First-principles data

MgCd$_{2}$CuO$_{4}$ [R3m] | PBEsol | volume 13.7 Å³ per atom
ordered GaP$_{0.375}$As$_{0.625}$ [P2] | GFN1-xTB (tight binding) | volume 23.4 Å³ per atom
ordered Ta$_{0.25}$Nb$_{0.75}$S$_{2}$ [P2/m] | MACE-MPA-0 (machine-learned potential) (remark: doubtful: it relaxed to a cell whose proportions differ from the given one's by over 8%) | volume 20.4 Å³ per atom
In2AsP [P3m1] | PET-OMat-S (machine-learned potential) | volume 28.0 Å³ per atom
monoclinic InSe, P = 1 GPa | r2SCAN+rVV10 | volume 25.7 Å³ per atom
LuCo$_{9}$Ge$_{2}$ [I4$_{1}$/amd] | PBE | volume 12.6 Å³ per atom
IrGe [Pnma] | PBEsol | volume 15.5 Å³ per atom [measured: volume 15.37 Å³/atom (diffraction)]
HfNbC2 [P4/mmm] | PBE | volume 11.8 Å³ per atom
ordered In$_{0.25}$Al$_{0.75}$P$_{0.25}$As$_{0.75}$ [Pm] | PBEsol | volume 23.4 Å³ per atom
AuIn2 [Fm-3m] | PBEsol | volume 23.3 Å³ per atom [measured: volume 22.91 Å³/atom (diffraction)]
TiSi [Cmmm], biaxial ε$_{∥}$ = +4.5%, (001) plane | LDA | volume 14.5 Å³ per atom
NbMo5N6 [C2/m], +3% uniaxial strain along [001] | PBEsol | volume 10.1 Å³ per atom
cubic Li$_{3}$Bi | PW91 | volume 19.3 Å³ per atom
CoNi3 [R-3m], -1.5% uniaxial strain along [0001] | MEAM (force field) | volume 10.9 Å³ per atom
ordered Sn$_{0.5}$Ge$_{0.25}$Si$_{0.25}$ [R3m], under uniaxial strain of -3% in the [0001] direction | PBEsol | volume 28.7 Å³ per atom
Al3In [I4/mmm], +1% biaxial strain in the (001) plane | LDA (remark: doubtful: the k-mesh, or the interpolation on it, may be too coarse) | volume 18.2 Å³ per atom